Simulation summary

## monoclinic HfTa$_3$C$_2$ in C2/m
rev-vdW-DF2 results
volume per atom: 14.2 Å3/atom

## CoPt3 in Pm-3m, -1% biaxial strain in the (110) plane
AM05 results
volume per atom: 13.8 Å3/atom
experiment: unstrained CoPt3 (Pm-3m): volume 14.06 Å³/atom (diffraction)

## Ruddlesden–Popper Li$_2$SrNb$_2$O$_7$ in I4/mmm, -0.5% (001) biaxial strain
DFT-r2SCAN results
volume per atom: 11.7 Å3/atom
experiment: unstrained Li2SrNb2O7 (I4/mmm): volume 11.76 Å³/atom (diffraction)

## trigonal Ni$_4$In$_3$Sn$_2$Sb in P3m1
OFR2 results
volume per atom: 18.3 Å3/atom

## tetragonal IrCu$_4$Al$_5$ in P4/mmm
HSEsol results
volume per atom: 13.0 Å3/atom

## orthorhombic Mn$_2$NiAl$_2$B$_2$ in Cmmm
SevenNet-l3i5 (machine-learned potential) results
volume per atom: 9.9 Å3/atom

## rhombohedral NaHg in R$\bar{3}$m, P = 4 GPa
PET-OMat-S (machine-learned potential) results
volume per atom: 23.7 Å3/atom
experiment: NaHg (Cmcm) at ambient pressure: volume 25.26 Å³/atom (diffraction)

## trigonal Hg$_2$Be$_2$SeTe$_3$ in P3m1
DFT-r2SCAN results
volume per atom: 27.4 Å3/atom

## β-PbO2 in P42/mnm, -0.5% biaxial strain in the (110) plane
MACE-MPA-0 (machine-learned potential) results
volume per atom: 14.7 Å3/atom
experiment: unstrained PbO2 (P42/mnm): volume 13.88 Å³/atom (diffraction)

## post-perovskite MgGeO3 in Cmcm, +1% biaxial strain in the (001) plane
rigid-ion Morse (force field) results
volume per atom: 9.5 Å3/atom
experiment: unstrained MgGeO3 (C2/c): volume 10.88 Å³/atom (293 K, diffraction)

## tetragonal ZrSnSi$_2$O$_8$ in I$\bar{4}$, -1.5% (001) biaxial strain
rigid-ion Morse (force field) results
volume per atom: 9.8 Å3/atom

## trigonal W$_2$MoS$_2$Se$_2$Te$_2$ in P3m1
rev-vdW-DF2 results
volume per atom: 21.8 Å3/atom

## YInCl6 in C2/c
vdW-DF-cx results
volume per atom: 27.0 Å3/atom

## monoclinic CsBe$_4$As$_2$P in C2/m
DFT-r2SCAN results
volume per atom: 18.0 Å3/atom

## tetragonal K$_2$PtBr$_6$ in P4/mnc
PET-OMAD-S (machine-learned potential) results
volume per atom: 29.8 Å3/atom
experiment: K2PtBr6 (Fm-3m): volume 30.80 Å³/atom (diffraction)

## Y$_2$Mo$_2$O$_7$ pyrochlore
DFT-r2SCAN results
volume per atom: 12.3 Å3/atom
experiment: volume 12.17 Å³/atom (diffraction)